Fe7 Ge6 Mg4 in Im-3m, No. 229 / DFT-PBE / net spin moment 0.55 μ_B/atom
Rb2CO3 in Pnma / r2SCAN+rVV10 / net spin moment 0.00 μ_B/atom
Re2TcRh2 in R3m / DFT-r2SCAN / net spin moment 0.00 μ_B/atom
Ag1 F14 K2 V2 in P2_1, No. 4 / r2SCAN+U+rVV10 / net spin moment 0.00 μ_B/atom
Br8 Ge2 Sn3 in P-3m1, No. 164 / r2SCAN+rVV10 / net spin moment 0.00 μ_B/atom
Al1 Ge2 O6 Rb1 in P-31m, No. 162 / r2SCAN+rVV10 / net spin moment 0.00 μ_B/atom
Be10 C7 W2 in R3m, No. 160 / r2SCAN+rVV10 / net spin moment 0.00 μ_B/atom
Al1 Rh1 U1 in P-62m, No. 189 / DFT-r2SCAN / net spin moment 0.00 μ_B/atom; vs experiment: saturation moment per atom = 0.35 μB (single crystal, 2 K, SQUID magnetometry)
Ba2 Fe3 O6 Te1 in I4/mmm, No. 139 / DFT-r2SCAN / net spin moment 0.00 μ_B/atom
MgSO4 (magnesium sulphate) in I4_1/amd, No. 141 / DFT-r2SCAN / net spin moment 0.00 μ_B/atom
B1 Na1 S2 Ta2 in R3m, No. 160 / DFT-r2SCAN / net spin moment 0.00 μ_B/atom
Al4 Ca1 Ni4 Pt4 in I4/mmm, No. 139 / DFT-PBE / net spin moment 0.00 μ_B/atom
Ce2 Fe15 Mn2 in R-3m, No. 166 / DFT-r2SCAN / net spin moment 2.27 μ_B/atom
MnP-type NiSi in Pnma / DFT-PBE / net spin moment 0.00 μ_B/atom
Ag1 In1 Mg2 Te4 in P-42m, No. 111 / HSEsol / net spin moment 0.00 μ_B/atom
BiFeO3 (BFO) in Pcca, No. 54 / DFT-r2SCAN / net spin moment 0.00 μ_B/atom; vs experiment: BiFeO3 (perovskite): saturation moment per atom = 0.01 μB (in a saturating field, 5 K, weak ferromagnetism of canted antiferromagnet, epitaxial film, SQUID magnetometry)
N2 Ti15 in P-1, No. 2 / DFT-r2SCAN / net spin moment 0.00 μ_B/atom
Ba1 Cd1 Sn1 Te4 in I-4, No. 82 / DFT-r2SCAN / net spin moment 0.00 μ_B/atom
Y2BiSb in R-3m / DFT-r2SCAN / net spin moment 0.00 μ_B/atom
Fe3 Na7 O8 in C2, No. 5 / DFT-r2SCAN / net spin moment 0.00 μ_B/atom
Co3Ga2Al in P4/mmm / DFT-r2SCAN / net spin moment 0.00 μ_B/atom
B2 F2 O3 Pb1 in Pba2, No. 32 / r2SCAN+rVV10 / net spin moment 0.00 μ_B/atom
H3 Li2 Rh1 in Cmmm, No. 65 / DFT-r2SCAN / net spin moment 0.00 μ_B/atom
Cr1 O3 V1 in R3c, No. 161 / DFT-PBE / net spin moment 1.00 μ_B/atom